cubic tungstia, +2% biaxial strain in the (001) plane / PET-OMat-S (machine-learned potential) / atomic volume: 14.9 A^3/atom; vs measured: unstrained WO3 (P21/c): volume = 13.22 Å³/atom (diffraction)
bcc titanium, at 10 GPa / EAM (force field) / atomic volume: 15.9 A^3/atom; vs measured: Ti (Im-3m) at ambient pressure: volume = 17.68 Å³/atom (298 K, diffraction)
tetragonal strontium zirconium tin oxide Sr2ZrSnO6 (I4/m) / SevenNet-l3i5 (machine-learned potential) / atomic volume: 14.1 A^3/atom
tetragonal MgAg6 intermetallic (I4/mmm), +1% uniaxial strain along [100] / PET-OMat-S (machine-learned potential) / atomic volume: 18.0 A^3/atom
tetragonal strontium magnesium bromide SrMgBr4 (P4/mmm) / DFT (PBEsol) / atomic volume: 29.5 A^3/atom
orthorhombic GeSi2O6 (C222), +0.8% uniaxial strain along [100] / rigid-ion Morse (force field) / atomic volume: 14.9 A^3/atom
cubic Zr6Co6CuZn16 intermetallic (Fm-3m) / DFT (PBE) / atomic volume: 15.0 A^3/atom
In2CrMnO6 (P21/c) / PBE+U / atomic volume: 11.4 A^3/atom
hexagonal zirconium aluminum carbide Zr3Al3C5 (P6_3/mmc), at 4.5 GPa / DFT (r2SCAN) / atomic volume: 11.9 A^3/atom
orthorhombic gadolinium platinum germanide GdPtGe3 (Cmmm) / PBE+U / atomic volume: 20.5 A^3/atom
body-centered cubic elemental tantalum / DFT (PBE) / atomic volume: 18.2 A^3/atom; vs measured: volume = 18.06 Å³/atom (diffraction)
VNF (Cmmm) / MACE-MPA-0 (machine-learned potential) (remark: not the ground state) / atomic volume: 11.2 A^3/atom